Within HSE06, TaNb$_{2}$Mn [No. 71] (remark: without LO-TO splitting) is found to have a highest zone-center phonon frequency of 282 cm-1.

Within HSE06, Sr$_{2}$AlFeO$_{6}$ [No. 225] (remark: not the ground state) is found to have a calculated band gap of 0.57 eV.

Within PET-OMat-S (machine-learned potential), Zr$_{3}$AuGa$_{5}$ [No. 189] is found to have a formation energy of -0.48 eV/atom.

BaCa$_{3}$Pd [No. 221] was studied in LAK, where its calculated band gap equals 0.00 eV.

Within PBEsol, Ti$_{3}$Ge [No. 139] is found to have an elastic constant C13 of 87.10 GPa, an elastic constant C33 of 224.5 GPa, an elastic constant C44 of 88.58 GPa, a Drude plasma energy (mean over directions) of 3.674 eV, a Drude plasma energy (in the basal plane) of 3.933 eV and a Drude plasma energy (along c) of 3.089 eV.

Ta$_{4}$Nb$_{3}$ [No. 139] was studied in r2SCAN, where its density of states within about 0.2 eV of the Fermi level equals 1.350 states/eV per atom, its shear modulus (Hill average) equals 50.78 GPa, its Young's modulus (Hill average) equals 139.9 GPa, its elastic constant C11 equals 265.5 GPa, its elastic constant C12 equals 150.9 GPa and its elastic constant C13 equals 155.8 GPa.

Co$_{3}$IrNi [No. 8] was studied in r2SCAN, where its net magnetic moment equals 1.46 μB/atom.

Within PBEsol, stannite Cu$_{2}$HgGeS$_{4}$ [No. 121] (-1.5% uniaxial strain along [110]) (remark: without LO-TO splitting) is found to have a highest zone-center phonon frequency of 371 cm-1.

In experiments on unstrained HfO2 (P21/c), the volume is 11.53 Å³/atom (diffraction). baddeleyite-type HfO$_{2}$ (-3.6% uniaxial strain along [100]) was studied in PBEsol, where its volume equals 11.1 Å³/atom.

Within HSE06+D3, CH$_{3}$Cl [No. 36] (at 3 GPa) (remark: without LO-TO splitting) is found to have a highest zone-center phonon frequency of 3215 cm-1.

Bi$_{4}$Se$_{3}$O$_{4}$ [No. 38] was studied in mBJ, where its hole mass (harmonic mean over directions) equals 0.531 m_e.

Sr$_{2}$CN$_{2}$BrI [No. 8] (on the lattice of Ba2CN2BrI) was studied in HSE06+BSE, where its binding energy of the lowest direct exciton equals 1.028 eV and its refractive index at 589 nm with excitons equals 1.984.